Computed values

Calculations on PtNiSi2 (P4mm) (+2% uniaxial strain along [100]) with rev-vdW-DF2 yield a volume per atom of 13.4 Å^3/atom. Calculations on Ga₄TeSe₂S (P3m1) with PET-MAD-S 1.6+D3(BJ) (machine-learned potential) yield a formation energy per atom of -0.63 eV per atom. Calculations on CrTiCSi (R3m) with DFT (LDA) yield a density of electronic states g(E) within roughly 0.2 eV on either side of the Fermi level of 0.960 states/eV per atom and an average Fermi velocity of 2.333 10⁵ m/s. Calculations on PtGa4 (Fmmm) with DFT-r2SCAN yield a formation energy per atom of -0.32 eV per atom. Calculations on Fe2Co3Ni (Cm) (+2.25% biaxial strain in the (100) plane) with DFT-PBE yield a maximum first-shell bond length around nickel of 2.891 Å and a strain component in the direction normal to (100) of -1.914 %. Calculations on Cd₂Hf (P6₃/mmc) with SevenNet-l3i5 (machine-learned potential) yield a formation energy per atom of 0.07 eV per atom. Calculations on AlBP₂ (P3m1) with DFT (LDA) yield an effective mass of electrons of 0.42 m_e. Calculations on Ni3Au (Pm-3m) with EAM (force field) yield a G_VRH of 49.67 GPa, an E_VRH of 133.8 GPa, an elastic stiffness coefficient c11 of 182.9 GPa, an elastic stiffness coefficient c12 of 127.2 GPa, an elastic stiffness coefficient c44 of 73.12 GPa and a Voigt-Reuss-Hill Poisson ratio ν_VRH of 0.347. Calculations on CuCoTe₄ (P2₁/c) with DFT-PBE yield a volume per atom of 23.2 Å^3/atom. With DFT-PBE, we obtain for wurtzite magnesium telluride ((0001)-plane biaxial strain: +1%, cell clamped out of plane) a direction-averaged hole mass mh (harmonic mean) of 0.455 m_e, a ΔE vs. the undeformed cell of 1.620 meV per atom and a mean biaxial stress (tension positive) of 0.759 GPa. Calculations on CuInSSe (R3m) with DFT-HSE06 yield a computed min. direct gap of 0.322 eV. Experimentally, CuInSSe (alloy, I-42d) has a band gap of 1.2 eV. With PET-OMat-S (machine-learned potential), we obtain for InYN₂ (C2/m) (R-3m ordering) an energy per atom referenced to the Cm atomic arrangement of -7.722 meV per atom.